Computed values

We ran optB88-vdW on CdZnSe2 in R3m, no. 160 (in the MgZnSe2 lattice) and found that its computed smallest direct gap is 0.624 eV. Experimentally, unstrained CdZnSe2 (alloy, F-43m) has a band gap of 2.1 eV (experimental value quoted from Adachi's 2009 compilation).
When CaF2-type platinum dialuminide is calculated with PBEsol, the phonon-limited resistivity at 300 K is 6.8 μΩ cm.
We ran PBE on brucite MgH2O2 in P-3m1 and found that its hole mass (harmonic mean over directions) is 1.285 m_e.
When antifluorite Na2S in Fm-3m (-1% biaxial strain in the (001) plane) is calculated with HSE06@PBE, the computed band gap is 3.54 eV.
When MgAl2O4 spinel in Fd-3m (at 3 GPa) is calculated with PBEsol, the lowest optical phonon at the zone centre (negative if imaginary) is 254.7 cm⁻¹, the mean lattice thermal conductivity at 300 K is 37.80 W/(m K) and the mean lattice thermal conductivity at 300 K with a single isotope of each element is 38.28 W/(m K). Experimentally, MgAl2O4 (spinel, Fd-3m) at ambient pressure has a thermal conductivity of 14.6 W/(m K) (300 K).
We ran BLYP on LiIrAl2 in Fm-3m, no. 225 and found that its formation energy is -0.84 eV/atom.
We ran PBEsol on rock-salt lanthanum phosphide in Fm-3m, no. 225 (at 6 GPa) and found that its volume is 24.9 Å³/atom. Experiment gives LaP (Fm-3m) at ambient pressure a volume of 27.34 Å³/atom (diffraction).
When β-Li3N in P63/mmc (-3% uniaxial strain along [1-100]) is calculated with PBEsol, the mean transverse strain is 0.628 %.
We ran PET-OMAD-S (machine-learned potential) on VZn3 in Pm-3m (remark: without LO-TO splitting) and found that its highest zone-center phonon frequency is 276 cm-1.
When w-boron nitride ((11-20)-plane biaxial strain: -0.8%) is calculated with PBEsol, the lattice constant a is 2.528 Å, the lattice constant c is 4.172 Å, the density is 3.552 g/cm³, the mean distance to the nearest neighbour is 1.549 Å, the shortest distance from B to its first shell of neighbours is 1.549 Å and the longest distance from B to its first shell of neighbours is 1.562 Å. As measured, unstrained BN (wurtzite (B4), P63mc) has a = 2.55, c = 4.215 Å (X-ray powder diffraction). As measured, unstrained BN (wurtzite, P63mc) has a density of 3.47 g/cm³ (calculated from X-ray data).
When epsilon-ZrH2 in I4/mmm (-1.2% uniaxial strain along [100]) is calculated with r2SCAN, the volume is 9.1 Å³/atom. Experimentally, unstrained ZrH2 (I4/mmm) has a volume of 9.25 Å³/atom (diffraction).
When beta1-Cu3Al in Fm-3m, no. 225 is calculated with AM05, the density of states within about 0.2 eV of the Fermi level is 0.264 states/eV per atom and the mean Fermi velocity is 11.87 10⁵ m/s.